[PBE] Pb2TiCrO6 (P4/mmm): atomic volume = 12.1 Å³ per atom
[r²SCAN] B2 NiZn, -1.2% uniaxial strain along [001] (remark: doubtful): ΔE vs. the undeformed cell = 0.148 meV atom⁻¹
[PBEsol] Li3SbNi2O6 (C2/c): largest local magnetic moment (spin contribution) = 1.552 μ_B [measured: Li3SbNi2O6 (C2/m): ordered moment = 1.62 μB (for Ni, at a low temperature, by neutron diffraction, on a powder)]
[PBEsol] Si4GeC3 (P-43m, cubic), +3% biaxial strain in the (001) plane, other dimensions held: mean NN distance = 2.033 Å, shortest center-to-vertex distance in the Si coordination polyhedron = 2.000 Å, longest center-to-vertex distance in the Si coordination polyhedron = 2.248 Å
[MS2] iron nickel silicide (FeNiSi2) (P2_1, monoclinic), -4.5% biaxial strain in the (001) plane, other dimensions held (remark: doubtful: so small a gap may close between the k-points): theoretical Eg = 0.05 eV
[GW (G0W0@PBE)] sphalerite-type CdTe: theoretical Eg = 1.33 eV [measured: band gap = 1.43 eV (zincblende, 298 K)]
[PBE+D3(BJ)] Ge3S4Se2 (P-3m1): c33 = 34.65 GPa, c44 = 10.86 GPa, polycrystalline Poisson's ratio ν (Hill average) = 0.260
[GFN1-xTB (tight binding)] NiAs-type AlP: atomic volume = 17.6 Å³ per atom